Simulation summary

Li8 O6 W1 [R-3, no. 148], +3% biaxial strain in the (0001) plane, other dimensions held by DFT-PBE (remark: doubtful) -> near-Fermi-level density of states (DOS, window half-width ≈ 0.4 eV) 0.461 states/eV per atom
As3 Cd4 Cu1 [P-6m2, no. 187] by SCAN -> near-Fermi-level density of states (DOS, window half-width ≈ 0.2 eV) 0.303 states/eV per atom
Mo1 Se4 W1 [P-6m2, no. 187], -1.5% biaxial strain in the (0001) plane by PBE0 -> computed smallest valence-to-conduction band gap at the same k-point 2.769 eV [lab value: unstrained Mo1 Se4 W1 (alloy, P63/mmc): smallest direct gap = 1.6 eV (80 K, reflectance)]
O4 Sn1 W1 [P4/mmm, no. 123], -2.4% biaxial strain in the (110) plane by DFT-PBE (remark: doubtful) -> energy difference ΔE with respect to the unstrained lattice 22.00 meV atom⁻¹
LiGaSSe [P3m1] by PBE+D3(BJ) -> near-Fermi-level density of states (DOS, window half-width ≈ 0.2 eV) 0.244 states/eV per atom
Se8 Sn1 Ti3, nanosheet by DFT-PBEsol (remark: doubtful) -> WF 5.38 eV
Ge1 Pd3 Pt3 Si2 [Amm2, no. 38], +1.2% biaxial strain in the (001) plane by PET-OMat-S (machine-learned potential) -> energy difference ΔE with respect to the unstrained lattice 1.226 meV atom⁻¹, average in-plane stress (tensile positive) 1.029 GPa
hexagonal ZnS, +1.5% biaxial strain in the (10-10) plane by PBEsol+D3 -> hole effective mass m_h* harmonically averaged over directions 0.445 mₑ, energy difference ΔE with respect to the unstrained lattice 3.706 meV atom⁻¹, average in-plane stress (tensile positive) 2.201 GPa [lab value: unstrained ZnS (P63mc): hole mass = 0.49 m_e (in the basal plane, top)]
Hf1 O8 Ti1 Zr2 [I-42m, no. 121], +1% biaxial strain in the (100) plane by DFT-PBEsol -> hole effective mass m_h* harmonically averaged over directions 1.605 mₑ, energy difference ΔE with respect to the unstrained lattice 2.273 meV atom⁻¹, average in-plane stress (tensile positive) 3.635 GPa
Al1 N1 [P6_3/mmc, no. 194] by GW (G₀W₀@PBE) -> computed smallest valence-to-conduction band gap at the same k-point 6.775 eV [lab value: Al1 N1 (F-43m): smallest direct gap = 5.93 eV (film, spectroscopic ellipsometry)]
Ga1 O6 Pb2 V1 [P4/mmm, no. 123] by DFT-PBEsol -> E_form -1.76 eV per atom
B4 Co2 Mo1 [Immm, no. 71], +3% biaxial strain in the (010) plane by DFT-PBEsol -> average volume per atom 8.4 Å³ per atom [lab value: unstrained B4 Co2 Mo1 (Immm): volume = 8.34 Å³/atom (diffraction)]